- HfTi$_{2}$ in P6/mmm, #191, same cell size and shape as HfZr$_{2}$: PET-OMat-S (machine-learned potential) lowest optical phonon frequency at Γ (imaginary shown as negative) 58.40 cm^-1
- MoZn3 in P4/mmm: r²SCAN ρ 8.479 g/cm3, mean distance to the closest neighbouring atom 2.659 angstrom, a-axis lattice constant 2.659 angstrom, unit-cell edge length c 8.091 angstrom, mean bond length between the Mo site and its 12 nearest neighbours 2.750 angstrom
- Cd$_{3}$Te$_{2}$Se in Cmc2$_{1}$, #36: Stillinger-Weber (force field) V/N 32 A^3/atom
- KLaO$_{2}$ in R-3m, #166, at a pressure of 7.5 GPa: GGA-PBEsol V/N 17 A^3/atom [measured: KLaO2 (R-3m) at ambient pressure: volume = 18.49 Å³/atom (diffraction)]
- HfZrZnIn in P4mm, #99: r²SCAN density of states within about 0.2 eV of the Fermi energy 0.818 states/eV per atom, average Fermi velocity 3.033 10⁵ m/s
- WRuAg$_{2}$ in Ama2, #40: GGA-PBEsol density of states within about 0.2 eV of the Fermi energy 0.617 states/eV per atom, arithmetic mean of the Voigt and Reuss shear moduli 53.49 GPa, isotropic Young's modulus in the Voigt–Reuss–Hill (VRH) scheme 143.9 GPa, Voigt-Reuss-Hill Poisson ratio ν$_{VRH}$ 0.345, longitudinal wave speed c$_{L}$ in a polycrystal 4.131 km/s, speed of sound (shear waves, polycrystal) 2.010 km/s
- Al$_{3}$InSe$_{4}$ in Pm-3m, #221: AM05 formation energy -0.4 eV per atom
- Ca$_{2}$CdO$_{3}$ in Immm, #71: HISS calculated minimum vertical band gap 2.777 eV
- Nb5Mo in P4/mmm: RPA@r2SCAN formation energy 0.0 eV per atom
- Rb$_{2}$KInBr$_{4}$ in P2/m, #10, uniaxially strained by +2% along [001]: r²SCAN lowest optical phonon frequency at Γ (imaginary shown as negative) 25.28 cm^-1, mean electronic dielectric constant ε$_{∞}$ 2.927, directionally averaged long-wavelength refractive index 1.711
- HgScAu$_{2}$Si$_{2}$ in P-6m2, #187, biaxially strained by +1.5% in the (0001) plane: HSE (remark: doubtful) energy relative to the unstrained structure 5.139 meV atom⁻¹
- WNbCSn in P-3m1, #164: rev-vdW-DF2 (remark: doubtful: it includes the strain energy of another functional's geometry) formation energy 0.0 eV per atom
- ScAlN2 in Cmmm: PET-OMat-S+D3(BJ) (machine-learned potential) maximum phonon frequency at Γ (simulation cell) 772.7 cm^-1
- CuAg$_{2}$Sn in C2/m, #12: GGA-PBEsol a-axis lattice constant 5.666 angstrom, b lattice parameter 5.674 angstrom, unit-cell edge length c 4.183 angstrom, ρ 9.830 g/cm3, mean distance to the closest neighbouring atom 2.833 angstrom, average distance from Cu to its 12 nearest neighbors 2.876 angstrom
- MgC2 in P42/mnm: HSE calculated electronic band gap 3.8 eV
- Cd$_{3}$HgS$_{3}$Se in Amm2, #38: r²SCAN m$_{e}$* 0.10 m0
- Ba$_{2}$HfTiRh$_{2}$As$_{4}$ in C222, #21: GGA-PBEsol density of states within about 0.2 eV of the Fermi energy 0.433 states/eV per atom, arithmetic mean of the Voigt and Reuss shear moduli 28.97 GPa, isotropic Young's modulus in the Voigt–Reuss–Hill (VRH) scheme 77.06 GPa, Voigt-Reuss-Hill Poisson ratio ν$_{VRH}$ 0.330, longitudinal wave speed c$_{L}$ in a polycrystal 3.879 km/s, speed of sound (shear waves, polycrystal) 1.954 km/s
- Lu$_{2}$S$_{2}$Te in Immm, #71: LMBJ m$_{e}$* 0.42 m0
- La$_{2}$CdSi in Fm-3m, #225: HSE (remark: doubtful: it includes the strain energy of another functional's geometry) formation energy -0.5 eV per atom
- MnV3P2 in I4mm: GGA-PBEsol V/N 12 A^3/atom
- delafossite CoPdO2 in R-3m: r²SCAN density of states within about 0.2 eV of the Fermi energy 0.122 states/eV per atom, directionally averaged bare plasma frequency 3.775 eV, unscreened plasma energy in the basal plane 4.619 eV, (ρλ)_avg over directions 23.24 10⁻¹⁶ Ω m², in-plane ρ$_{0}$ × λ (⊥ c) 15.52 10⁻¹⁶ Ω m² [measured: plasma energy = 0.285 eV (single crystal, along c, 295 K, polarized reflectance), plasma energy = 4.13 eV (in the basal plane, at 295 K, from the optical conductivity, on a single crystal)]
- RbNaAg$_{4}$Au$_{2}$S$_{4}$ in C2/m, #12: r2SCAN+D3(BJ) (remark: doubtful: it includes the strain energy of another functional's geometry) enthalpy of mixing ΔH$_{mix}$ from the C2/m end members RbAg$_{2}$AuS$_{2}$ and NaAg$_{2}$AuS$_{2}$ 3.401 meV atom⁻¹
- MgZrZn in P4/nmm, #129: HISS incompressibility 66 GPa
- V$_{2}$CrS$_{6}$ in P-31m, #162: HSE density of states within about 0.4 eV of the Fermi energy 0.248 states/eV per atom, spin polarization ratio near the Fermi energy 84.10 %, maximum atom-resolved spin moment 2.834 Bohr magnetons
- PdAg in P-6m2, #187: optB88-vdW (remark: without LO-TO splitting) top zone-centre optical mode 194 cm^-1
- CsNa2RhCl6 in R-3, at 4 GPa: GGA-PBEsol (remark: without LO-TO splitting) top zone-centre optical mode 344 cm^-1
- AgMgInSe3 in Cm: GGA-PBEsol Debye temperature from elastic constants 185.1 K
- Sn$_{2}$Te$_{2}$SeS in Pm, #6: r²SCAN mean bond length between the Sn site and its 6 nearest neighbours 2.810 angstrom
- 3R-MoS2 in R3m: r2SCAN+D3(BJ) V/N 18 A^3/atom [measured: volume = 17.68 Å³/atom (diffraction)]
- Al$_{4}$Te$_{4}$BrClI$_{2}$ in P1, #1: DFT-LDA calculated electronic band gap 1.6 eV
- KH$_{2}$I in Pmmn, #59: r²SCAN V/N 32 A^3/atom
- AgTeO in P1, -3% biaxial strain in the (001) plane: HSE calculated electronic band gap 0.8 eV